Calculated properties

hexagonal LiCaP [P63/mmc]
functional: r2SCAN
V/N: 19.3 Å³ per atom

orthorhombic TiMoGe4 [F222]
functional: HSE06
V/N: 15.3 Å³ per atom

CaSc2ZrO6 [R3], at 5 GPa
functional: PET-MAD-S 1.6 (machine-learned potential)
V/N: 12.1 Å³ per atom

monoclinic NaH2I [P21/m]
functional: HSE06+D3
V/N: 23.7 Å³ per atom

rhombohedral BeZnS2 [R3m], biaxially strained by +1.6% in the (0001) plane
functional: MS2
V/N: 17.2 Å³ per atom

orthorhombic In3B2As5 [Imm2]
functional: HSE06
V/N: 21.5 Å³ per atom

tetragonal Co2Pt8ZnCd [I4/mmm], 5 GPa
functional: HSE06
V/N: 14.6 Å³ per atom

orthorhombic LaAlO3 (lanthanum aluminate) [Imma]
functional: r2SCAN+D3(BJ)-ATM
V/N: 10.8 Å³ per atom
experiment: LaAlO3 (Pm-3m): volume = 11.11 Å³/atom (diffraction)

tetragonal CeY3Ag2 [P4/mmm]
functional: PBEsol
V/N: 24.7 Å³ per atom

SnGe [F-43m]
functional: SOGGA
V/N: 28.2 Å³ per atom

AgAlGeSe2S2 [C2]
functional: r2SCAN
V/N: 23.8 Å³ per atom

hexagonal K3P (potassium phosphide) [P63/mmc]
functional: r2SCAN
V/N: 35.0 Å³ per atom

monoclinic YSc2In3S6 [C2/m]
functional: r2SCAN+SOC
V/N: 23.7 Å³ per atom

monoclinic Cu2CdSiS2Te2 [C2]
functional: AM05+U
V/N: 22.9 Å³ per atom

trigonal WSnS2Se2 [P-3m1]
functional: BEEF-vdW
V/N: 24.2 Å³ per atom

tetragonal ordered Sn0.5Ge0.5O [P4/nmm]
functional: rev-vdW-DF2
V/N: 17.0 Å³ per atom

gamma-nickel orthosilicate, biaxially strained by -0.8% in the (110) plane
functional: r2SCAN+rVV10
V/N: 9.1 Å³ per atom
experiment: unstrained Ni2SiO4 (Fd-3m): volume = 9.30 Å³/atom (293 K, diffraction)

CaScAu2Pb2 [P-3m1]
functional: r2SCAN
V/N: 24.4 Å³ per atom

monoclinic Mg6Se4TeS [Cm]
functional: PET-OMat-S (machine-learned potential)
V/N: 27.4 Å³ per atom

orthorhombic AgAuSn8 [C222], biaxially strained by +2% in the (100) plane
functional: r2SCAN+SOC
V/N: 26.1 Å³ per atom

rhombohedral Ba2AgO2I [R-3m]
functional: r2SCAN
V/N: 28.8 Å³ per atom

hexagonal Nb2PtAl3 [P63/mmc]
functional: PET-OMat-S (machine-learned potential)
V/N: 15.9 Å³ per atom

tetragonal BeZn4S5 [I-4m2]
functional: SOGGA
V/N: 18.0 Å³ per atom

tetragonal Sc2Te [I4/mmm], biaxially strained by -3% in the (001) plane
functional: r2SCAN+SOC
V/N: 21.8 Å³ per atom